compound	symmetry	case	method	remark	result	observed
Fe₆ZrGe₆	P6/mmm	+2.4% (112̄0) biaxial strain, out-of-plane dimension fixed	LDA (VWN)	-	density of states within about 0.4 eV of the Fermi level 0.964 states/eV per atom; spin polarisation near the Fermi level -25.17 %; largest spin moment on one atom 1.959 μB	unstrained Fe6ZrGe6 (P6/mmm): ordered moment = 1.96 μB (for Fe, 2 K, powder neutron diffraction)
B3 titanium carbide	-	-	DFT-PBEsol	-	volume 12.9 Å³/atom	TiC (Fm-3m): volume = 10.13 Å³/atom (diffraction)
GeTiO4	P-421m	+1.6% biaxial strain in the (001) plane, other dimensions held	DFT-PBE	-	hole mass (harmonic mean over directions) 1.868 m_e; energy relative to the unstrained cell 5.906 meV/atom; mean in-plane stress, positive in tension 6.013 GPa	-
HfZrTiGeO8	I-4	+1.5% uniaxial strain along [001], other dimensions held	DFT-PBEsol	-	computed band gap 3.18 eV	-
vanadium diselenide	-	2D sheet, uniaxial ε = -1% along the shortest lattice translation	PET-OMat-S (machine-learned potential)	not the ground state	energy relative to the unstrained cell 0.584 meV/atom; uniaxial stress, positive in tension -0.579 N/m	-
GaB₅N₃P₃	Amm2	-	DFT-r2SCAN	doubtful: it includes the strain energy of another functional's geometry	energy of formation 0.02 eV/atom	-
γ-V₂LiO₅	-	-	DFT-PBEsol	-	energy of formation -2.43 eV/atom	-
ordered W₀.₅Mo₁.₅N	C2/m	-	PET-OMat-S (machine-learned potential)	-	energy of formation -0.24 eV/atom	-
zinc-blende aluminum phosphide	-	-	DFT-PBEsol	-	hole mass (harmonic mean over directions) 0.342 m_e	-
MoTaN₂	P3̄m1	-	MACE-MPA-0 (machine-learned potential)	without LO-TO splitting	top optical phonon 533 cm-1	-
zinc-blende indium nitride	-	-	r2SCAN+D4	-	volume 15.5 Å³/atom	InN (P63mc): volume = 15.39 Å³/atom (diffraction)
YLaTe₆	-	2D sheet, biaxial in-plane strain ε = +1.5%	DFT-PBE	doubtful	density of states within about 0.2 eV of the Fermi level 0.268 states/eV per atom	-
Ga2NP	P3m1	-	MACE-MPA-0 (machine-learned potential)	without LO-TO splitting	top optical phonon 383 cm-1	-
SnTiSrBaO₆	F4̄3m	constrained to the BaSrZrSnO₆ lattice	DFT-PBEsol	doubtful	hole mass (harmonic mean over directions) 1.126 m_e	-
MgSnO2	P3m1	-	DFT (LDA)	-	volume 14.4 Å³/atom	-
tetragonal rutile tin dioxide	-	-	HSE06@PBE	-	computed band gap 2.85 eV	band gap = 3.6 eV (tetragonal)